DFT results

Nb₆Si₂O₁₁ [P3̄m1] | r2SCAN | V/N 11.4 Å³/atom
Sr₂Bi [P4/nmm] | r2SCAN | highest magnetic moment on any atom 0.21 Bohr magnetons | magnetization 0.00 T | energetic preference for ferromagnetism over the lowest-lying alternative ordering -6 meV per magnetic atom
rock-salt MgSe [Fm-3m] | r2SCAN+rVV10 | magnetization M 0.00 μ_B/atom
MnNi [P4/nmm] | r2SCAN | V/N 12.1 Å³/atom; vs observed: MnNi (P4/mmm): volume = 11.89 Å³/atom (diffraction)
TbIr₂P(101) surface [Pnma] | r2SCAN | work function φ 2.87 eV
Li₂GeOSe₂(100) surface [Cmc2₁] | r2SCAN | surface energy per unit area 0.08 J/m2
Ac₂CdAs₂P₂ [P2₁] | r2SCAN | V/N 27.1 Å³/atom
Sr3AcMnFeTi2O12 [I41/amd] | r2SCAN | highest magnetic moment on any atom 3.88 Bohr magnetons | magnetization 0.00 T | energetic preference for ferromagnetism over the lowest-lying alternative ordering -17 meV per magnetic atom